Calculated properties

| crystal | space group | method | result | experimental value |
|---|---|---|---|---|
| rhombohedral HfIn$_{2}$MnO$_{6}$ | R3, No. 146 | r²SCAN+U | max. atomic-sphere spin moment m$_{s}$ 4.21 μB | - |
| orthorhombic NaPbPd | Fmmm, No. 69 | r2SCAN meta-GGA | bandwidth of hyperbolic dispersion 0.00 eV; mean imaginary part of the interband dielectric function from 800 to 2500 nm 19 | - |
| Sn4GeTe5 | R-3m | r²SCAN+rVV10 | B$_{0}$ 48 GPa | Sn0.8Ge0.2Te (alloy, Fm-3m): bulk modulus 36.89 GPa (diamond-anvil synchrotron X-ray diffraction at room temperature) |
| tetragonal CoCu$_{4}$S$_{4}$ | I$\bar{4}$2m, No. 121 | r2SCAN meta-GGA | maximum ρλ over the transport axes 296 ×10⁻¹⁶ Ω m² | - |